Computed values

HfSiC2 (space group R3m), Sb substituting for Si, under +2.25% of biaxial strain in the (0001) plane (on the ordered crystal's own axes), 1 in 7 | r²SCAN | largest on-site spin moment 0.058 μB
EuAg5 (space group P6/mmm) | r²SCAN | largest on-site spin moment 6.577 μB
Ba3TiO5 (space group I4/mcm), neutral Ti vacancy, 36-atom cell | LDA (remark: doubtful) | largest on-site spin moment 0.608 μB
K4Na2MnCl8 (space group I4/mmm) | PBE+rVV10L+U | largest on-site spin moment 4.622 μB
MnPtSb (space group F-43m), (110) surface plane, 6.6 Å slab | PBEsol | largest on-site spin moment 4.266 μB
Sr2GaTaO6 (space group I4/m), N incorporated on the O sublattice (6-fold site), substituted fraction x = 1/24 | PBE | largest on-site spin moment 0.415 μB
Rh3AgCu4 (space group P3m1), Mn incorporated on the Cu sublattice (next to 6 Cu and 6 Rh), 25% Mn-doped | PBEsol (remark: doubtful) | largest on-site spin moment 0.001 μB
ordered In0.5Ga0.5As (space group P3m1), Sn incorporated on the As sublattice (next to 1 Ga and 3 In), substituted fraction x = 1/18 | HSE06 | largest on-site spin moment 0.226 μB
TiSiO4 (space group F-43m), F substituting for O, 25% F | PBEsol (remark: doubtful) | largest on-site spin moment 0.869 μB
TiBr3, two-dimensional structure | PBEsol | largest on-site spin moment 0.897 μB
MgCr2O4 (space group I41/amd) | r²SCAN | largest on-site spin moment 2.414 μB [observed: ordered moment 1.63 μB (for Cr, neutron powder diffraction)]
GaAlO3 (space group Cm), Ti incorporated on the Ga sublattice (4-fold site), substituted fraction x = 1/6 | PBEsol (remark: doubtful) | largest on-site spin moment 0.552 μB